DFT results

When TiVNi6 [Cmmm] is calculated with r²SCAN (remark: without LO-TO splitting), the top optical phonon is 294 cm-1.
When Nb2RhNiCu2Al2 [P-4m2] is calculated with HSE06, the density of states within about 0.2 eV of the Fermi level is 0.274 states/eV per atom.
We ran MACE-MPA-0 (machine-learned potential) on Zn2ScIn3O8 [R-3m] and found that its lowest optical phonon at the zone centre (negative if imaginary) is 77.27 cm⁻¹.
We ran HSE06 on MgCd3Hg2S6 [P3m1] (remark: without LO-TO splitting) and found that its top optical phonon is 366 cm-1.
We ran PBEsol on Zn5Se3Te2 [R3m] and found that its lowest optical phonon at the zone centre (negative if imaginary) is 31.41 cm⁻¹, its mean lattice thermal conductivity at 300 K is 9.938 W/(m K), its lattice thermal conductivity across the c axis at 300 K is 10.80 W/(m K) and its mean lattice thermal conductivity at 300 K with a single isotope of each element is 10.35 W/(m K).
When InGaAlP3 [Pmm2] is calculated with r²SCAN, the density is 3.819 g/cm³, the mean distance to the nearest neighbour is 2.397 Å, the lattice constant a is 3.962 Å, the lattice constant b is 11.90 Å, the lattice constant c is 5.613 Å and the mean distance from the P site to its 4 nearest neighbours is 2.431 Å.
When SnZnS2 [R3m] (P = 1 GPa) is calculated with r²SCAN+rVV10, the lattice constant a is 3.797 Å, the lattice constant c is 22.76 Å, the density is 4.351 g/cm³, the mean distance to the nearest neighbour is 2.412 Å and the mean distance from the S site to its 3 nearest neighbours is 2.412 Å.
We ran HSE06 on Cu2AsTe [P-6m2] (on the lattice of Pd2AsTe) and found that its density of states within about 0.2 eV of the Fermi level is 0.508 states/eV per atom and its mean Fermi velocity is 7.885 10⁵ m/s.
We ran PET-OMAD-S (machine-learned potential) on Ti2RuMoN2 [Imm2] and found that its energy of formation is -0.87 eV/atom.
We ran PBEsol on CaMg2Au2 [I4/mmm] (remark: without LO-TO splitting) and found that its top optical phonon is 303 cm-1.
We ran HSE06 on AlIr2Sn2 [P-3m1] (remark: without LO-TO splitting) and found that its top optical phonon is 290 cm-1.
When Al5Sb3As2 [Cm] (+0.75% (001) biaxial strain) is calculated with HSE06, the longest distance from Al to its first shell of neighbours is 2.671 Å and the strain normal to the (001) plane is -0.579 %.
We ran MACE-MPA-0 (machine-learned potential) on NaCd2GaO4 [I-42m] and found that its elastic constant C44 is 42.52 GPa, its Poisson's ratio (Hill average) is 0.360, its longitudinal speed of sound in a polycrystal is 4.597 km/s, its transverse speed of sound in a polycrystal is 2.152 km/s and its elastic Debye temperature is 290.8 K.
We ran PBEsol on BaMgAg [I4/mmm] (remark: without LO-TO splitting) and found that its top optical phonon is 215 cm-1.
We ran r²SCAN on MgCu2SiSeTe3 [Cm] (+0.75% (001) biaxial strain) and found that its lowest optical phonon at the zone centre (negative if imaginary) is 53.01 cm⁻¹.
When La2ZnSi [Fm-3m] is calculated with MS0, the density of states within about 0.2 eV of the Fermi level is 0.599 states/eV per atom and the mean Fermi velocity is 4.103 10⁵ m/s.
When KNaCu2Se2 [P-3m1] is calculated with HSE06, the density is 4.290 g/cm³, the mean distance to the nearest neighbour is 2.694 Å and the mean distance from Se to its 3 nearest neighbours is 2.408 Å.
We ran LDA on Ta4Nb2Mo3W3 [I4/mmm] (remark: doubtful: it includes the strain energy of another functional's geometry) and found that its energy of mixing from Ta2NbMo3 and Ta2NbW3 in the P4/mmm structure is 0.846 meV/atom.
When MgPt2Zn [P4/mmm] is calculated with PBEsol, the energy of formation is -0.72 eV/atom.
When TiSnSe4 [P2221] is calculated with SOGGA, the hole mass (harmonic mean over directions) is 1.006 m_e.
We ran MACE-MPA-0 (machine-learned potential) on CuBi3O6 [P2/m] and found that its energy of formation is -1.20 eV/atom.
We ran r²SCAN+D3(BJ)-ATM on RbMg4SbBi2 [P4/mmm] and found that its calculated band gap is 1.09 eV.
When LiBeP [P4/nmm] (+1.5% axial strain in the [001] direction) is calculated with PBEsol+D3(BJ), the volume is 12.2 Å³/atom. Experimentally, unstrained LiBeP (P4/nmm) has a volume of 13.15 Å³/atom (diffraction).
We ran HSE06 on KHF2 [R-3m] and found that its calculated smallest direct gap is 8.668 eV.